DFT results

CuMg3AlS5 (copper magnesium aluminum sulfide) (P3m1, no. 156) by HSE → ΔHf -1.27 eV/atom
MnCl3 (C2/c) by r2SCAN+U → highest magnetic moment on any atom 3.86 μ_B, saturation magnetisation μ_0M_s 0.52 T, unsigned degree of spin polarisation at EF 100 %
ClCrF2 (P4_2/mnm, no. 136) by r2SCAN+U → highest magnetic moment on any atom 2.43 μ_B, saturation magnetisation μ_0M_s 0.00 T, E(lowest non-FM order) − E(FM) -22 meV per magnetic atom
KF·2H2O (Pmc2_1, no. 26) by r2SCAN+rVV10 → density 1.75 g cm⁻³, E_compound − E_competing phases -5 meV atom⁻¹, atomisation energy per atom 3.66 eV/atom; vs experiment: density = 1.671 g/cm³ (orthorhombic)
Zr4IrSi4 (zirconium iridium silicide) (C2/m, no. 12), compare: mixture by RPBE → volume V from the Hammer–Hansen–Nørskov functional (RPBE) 17.55 Å³ per atom, formation energy computed using the RPBE functional -0.976 eV/atom
CaClH11O6 (C2, no. 5) by the learned potential PET-MAD, at its own relaxed structure and not DFT's → V0 (MLIP-relaxed structure) 8.11 Å³ per atom, E_f (MLIP energies, MLIP-relaxed geometries) -1.290 eV/atom, energy relative to competing phases from a machine-learning potential at its own optimized geometries 32 meV atom⁻¹
NaBaVO4 (P3) by r2SCAN+U → density 4.23 g cm⁻³, E_compound − E_competing phases 18 meV atom⁻¹
Rb2CuF4 (rubidium copper fluoride) (I4/mmm, no. 139) by r²SCAN → mean atomic volume 16.8 Å³ per atom
FLi4N (R-3m, no. 166) by HSE → magnetization M 0.00 Bohr magnetons per atom
Co8NbS8 (cobalt niobium sulfide) (Fm-3m, no. 225) by GGA-PBEsol → ΔHf -0.53 eV/atom
AuBaFSe (Cmme, no. 67) by HSE → calculated Eg 2.37 eV
SbOF (Pca21) by an optimally tuned hybrid (PBE-based, with a spin-orbit correction) → calculated Eg^dir − Eg (optimally tuned hybrid) 0.00 eV
NaNbO2 (sodium niobium oxide) (P-6m2, no. 187) by HSE → calculated min. direct gap 2.40 eV
Rb2KFe2S4 (rubidium potassium iron sulfide) (Cmcm, no. 63) by r²SCAN → magnetization M 0.00 Bohr magnetons per atom
CoRuP (cobalt ruthenium phosphide) (Pnma, no. 62) by r²SCAN → highest magnetic moment on any atom 1.03 μ_B, saturation magnetisation μ_0M_s 0.55 T, unsigned degree of spin polarisation at EF 54 %, E(lowest non-FM order) − E(FM) 51 meV per magnetic atom
Ca-Pt-Cd compound Ca2Pt2Cd (Immm, no. 71) by r²SCAN → density 8.69 g cm⁻³, E_compound − E_competing phases -29 meV atom⁻¹, atomisation energy per atom 4.21 eV/atom, N(EF) 0.41 per eV per atom
K-Li-La-Bi compound KLi2LaBi2 (P-3m1, no. 164) by r²SCAN → magnetization M 0.00 Bohr magnetons per atom
LaFeH5 (Immm) by GGA-PBE → ΔHf -0.32 eV/atom
Dy-Au-In compound DyAu2In (Fm-3m, no. 225) by GGA-PBE → modulus of rigidity 22.1 GPa, Young's modulus 61 GPa
Ra6Pr2Co4O15 (radium praseodymium cobalt oxide) (Cc, no. 9) by r²SCAN (remark: 4f moments left out; the magnetic order is undecided) → highest magnetic moment on any atom 2.73 μ_B, saturation magnetisation μ_0M_s 0.21 T, E(lowest non-FM order) − E(FM) -69 meV per magnetic atom
BNa2O3Rb (Pmmn, no. 59) by r2SCAN+rVV10 → calculated min. direct gap 3.44 eV
K-Pt compound K2Pt (I4/mcm, no. 140) by r2SCAN+rVV10 → magnetization M 0.08 Bohr magnetons per atom
KFePtF6 (potassium iron platinum fluoride) (F-43m, no. 216) by r2SCAN+U → density 4.79 g cm⁻³, E_compound − E_competing phases 200 meV atom⁻¹
K2TiS3 (potassium titanium sulfide) (Cmcm, no. 63) by r2SCAN+rVV10 → mean atomic volume 25.9 Å³ per atom
ordered Mg0.5Zn0.5S (I-42d, no. 122) by HSE → calculated Eg 3.94 eV
CoF5OSb (P2/c, no. 13) by r2SCAN+U → magnetization M 0.00 Bohr magnetons per atom
NaSrBiO3 (sodium strontium bismuth oxide) (Cc, no. 9) by r2SCAN+rVV10 → magnetization M 0.00 Bohr magnetons per atom
Cl2CuK2O4S (Pnma, no. 62) by r²SCAN → mean atomic volume 19.2 Å³ per atom; vs experiment: volume = 19.14 Å³/atom (diffraction)
Ba2LaTaO6 (barium lanthanum tantalum oxide) (Fm-3m, no. 225) by r²SCAN → ΔHf -3.35 eV/atom
Cs2NiAlO4 (cesium nickel aluminum oxide) (I-4, no. 82) by r2SCAN+U → mean atomic volume 17.3 Å³ per atom
NaRu2Ge2 (sodium ruthenium germanide) (I4/mmm, no. 139) by r²SCAN → density 7.00 g cm⁻³, E_compound − E_competing phases 30 meV atom⁻¹, atomisation energy per atom 4.47 eV/atom, N(EF) 0.69 per eV per atom
Br6GeRb2 (Fm-3m, no. 225) by HSE06+D3 → magnetization M 0.00 Bohr magnetons per atom